Calculated properties

1. Zr2AgIn (P4/mmm): PBEsol c13 96.82 GPa, c33 157.3 GPa, c44 76.69 GPa, direction-averaged Drude plasma frequency 4.361 eV, Drude ħω_p (ab-plane component) 4.766 eV, ω_p ∥ c 3.409 eV
2. Zn2Si2Bi3Sb (C2): HSE06 formation energy from the elements 0.1 eV atom⁻¹
3. ZrW2AlC2 (P63/mmc): PBEsol c33 382.0 GPa, c44 164.9 GPa, VRH Poisson's ratio 0.273, speed of sound (longitudinal, polycrystalline) 6.094 km/s, aggregate shear-wave velocity V_S 3.406 km/s, Debye characteristic temperature from elastic data 481.6 K
4. SnHfSiGeO7 (P1), -3.6% [001] uniaxial strain: HSE06 computed minimum direct energy gap 4.187 eV
5. K2Na2MgZn3P4 (Fmm2), +1% [100] uniaxial strain: MACE-MPA-0 (machine-learned potential) wavenumber of the lowest-lying optical phonon at the Brillouin zone centre (negative if imaginary) 83.14 cm^-1
6. Al6P5As (P3m1): BEEF-vdW formation energy from the elements -0.6 eV atom⁻¹
7. La6As3P (Cm), +1% uniaxial strain along [100]: HSE06 computed VBM–CBM gap 0.0 eV
8. CsAgF2 (R-3m): HSE06 computed VBM–CBM gap 4.4 eV
9. B8 magnesium telluride: AM05 atomic volume 26 A^3/atom [measured: MgTe (P63mc): volume = 33.00 Å³/atom (diffraction)]
10. Sb2Se5 (Fdd2): PBEsol computed minimum direct energy gap 1.441 eV
11. GeSiC (P3m1), pressurized to 12 GPa: PET-OMat-S (machine-learned potential) (remark: without LO-TO splitting) highest Γ-point phonon frequency 782 cm^-1
12. Al4PAs3 (R3m), biaxial ε_∥ = -1%, (0001) plane: r²SCAN wavenumber of the lowest-lying optical phonon at the Brillouin zone centre (negative if imaginary) 64.27 cm^-1, lattice thermal conductivity at 300 K, averaged over x, y and z 60.80 W/(m·K), phonon thermal conductivity perpendicular to the c-axis at 300 K 67.81 W/(m·K), isotropic average of the lattice thermal conductivity tensor at 300 K in the absence of isotopic disorder 60.80 W/(m·K)